First-principles data

Compound	Space group	System	Theory	Remark	Result	measured
BiSbSe3	-	nanosheet, in-plane εxx = εyy = +4.8%	GLLB-SC	-	theoretical lowest direct bandgap 0.977 eV	-
ZrSSe	P3m1	-	PBE+D3(BJ)	-	average volume per atom 23.1 Å3/atom	-
MnGe	P213	+1.5% biaxial strain in the (001) plane, other dimensions held	MACE-MPA-0 (machine-learned potential)	-	E_strained − E_unstrained 5.235 meV per atom; avg. in-plane stress (+ = tension) 3.998 GPa	-
GeSiC	P3m1	-	WC	-	average volume per atom 14.0 Å3/atom	-
SnGe3S2Se2	-	sheet	PBE	-	formation energy per atom -0.26 eV atom⁻¹	-
WMoO6	P4mm	-	HSE06@PBE	-	theoretical energy band gap 1.80 eV	-
BiPb2TaO6	Pmm2	-	r2SCAN	-	theoretical lowest direct bandgap 1.984 eV	-
27R-SiC	-	-0.8% [1-100] uniaxial strain	PET-OMat-S (machine-learned potential)	-	E_strained − E_unstrained 0.938 meV per atom; uniaxial stress (tension positive) -3.648 GPa	-
WC-type MoN	P-6m2	-1% uniaxial strain along [1-100]	r2SCAN	-	density of states within about 0.2 eV of the Fermi energy 0.534 states/eV per atom; Fermi velocity averaged over the Fermi surface 6.452 10⁵ m/s; E_strained − E_unstrained 1.798 meV per atom; uniaxial stress (tension positive) -5.473 GPa	-
YCuTi2O6	Pmn21	-	PW91	-	theoretical lowest direct bandgap 1.021 eV	-
Sc6Ni7Ga16	Fm-3m	-	PBE	-	formation energy per atom -0.52 eV atom⁻¹	-
C16 Zr2Rh	-	-2.25% equibiaxial strain in (001)	PET-OMat-S (machine-learned potential)	without LO-TO splitting	top zone-centre optical mode 208 1/cm	-
InGa3N4	Pm	-2% [010] uniaxial strain	SCAN	-	average volume per atom 12.2 Å3/atom	-
Si	C2/m	-	r2SCAN	-	Voigt–Reuss–Hill shear modulus 58.88 GPa; E_Hill 144.4 GPa; Poisson's ratio (Voigt–Reuss–Hill average) 0.226; hardness (Vickers, empirical estimate) 8.890 GPa; isotropic aggregate VP 8.660 km/s	Si (Fd-3m): shear modulus 66.5 GPa, Young's modulus 165 GPa, Poisson's ratio 0.23 (substrate, approximate), Vickers hardness 11.7 GPa (175 g load); Si (cubic, Fd-3m): longitudinal speed of sound 9 km/s
Al4N3P	Pm	-	HSE06@PBE	-	theoretical lowest direct bandgap 1.380 eV	-
Ta5Ni	Cmmm	at 7.5 GPa	PBE	-	theoretical energy band gap 0.00 eV	-
MnTe	P63/mmc	P = 0.5 GPa	PBEsol	-	Fermi velocity averaged over the Fermi surface 3.262 10⁵ m/s; largest atomic spin magnetic moment 3.702 μB	MnTe (NiAs type, P63/mmc) at ambient pressure: ordered moment 5 μB (for Mn)
LaFeZn2	P4/mmm	-	PET-OMat-S (machine-learned potential)	not the ground state	average volume per atom 18.9 Å3/atom	-
GeSc4Te7	P-3m1	-	LDA	-	hole effective mass (harmonic mean over directions) 0.344 m₀	-
Tl2PbO3	Cmcm	-	r2SCAN	-	average volume per atom 19.5 Å3/atom	-
LaCoMnSi2	I-4m2	-	LAK	-	density of states within about 0.2 eV of the Fermi energy 0.538 states/eV per atom; spin polarization P close to the Fermi level 50.09 %; largest atomic spin magnetic moment 3.160 μB	-
Zr4GaAlC2	P-6m2	-	PBEsol	-	density of states within about 0.2 eV of the Fermi energy 0.345 states/eV per atom	-
CdZnSSe	P3m1	using the HgZnSSe cell parameters	MACE-MPA-0 (machine-learned potential)	without LO-TO splitting	top zone-centre optical mode 252 1/cm	-
Nb3Ta3Al2	Pmm2	on the lattice of Nb3Mo3Al2	PBEsol	-	density of states within about 0.2 eV of the Fermi energy 1.325 states/eV per atom	-
Heusler MnCo2Ga	-	-	PBE	-	density of states within about 0.2 eV of the Fermi energy 0.589 states/eV per atom; Fermi velocity averaged over the Fermi surface 1.918 10⁵ m/s; spin polarization P close to the Fermi level 67.50 %; largest atomic spin magnetic moment 2.731 μB	ordered moment 3 μB (L21, for Mn)
GaAlAs2	P3m1	-	r2SCAN	-	average volume per atom 22.8 Å3/atom	-
TaGe	F-43m	-	PBE	-	average volume per atom 25.2 Å3/atom	-
LuAlO3	R3c	on the lattice of InAlO3	SevenNet-0+D3(BJ) (machine-learned potential)	-	lowest ω_opt(Γ) (< 0 if imaginary) 118.3 1/cm	-
rock-salt YSe	Fm-3m	+2.4% equibiaxial strain in (001)	LDA	-	lowest ω_opt(Γ) (< 0 if imaginary) 191.0 1/cm	-
L12 Cu3Au	Pm-3m	-	PET-OMat-S (machine-learned potential)	-	isotropic aggregate VP 4.046 km/s; transverse elastic wave velocity in the polycrystal 1.859 km/s; ΘD (elastic) 262.7 K	Debye temperature 284 K
Y2ScAlO6	P-6m2	P = 6 GPa	GW (G0W0@PBE)	-	theoretical energy band gap 5.52 eV	-
RbCuMnS2	I-4m2	-4.5% equibiaxial strain in (001)	PBE	-	a-axis length 3.820 Å; cell parameter along the c axis 14.30 Å; density 4.267 g cm⁻³; mean nearest-neighbour (NN) spacing 2.608 Å; minimum first-shell distance around S 2.402 Å; maximum first-shell bond length around sulfur 2.402 Å	-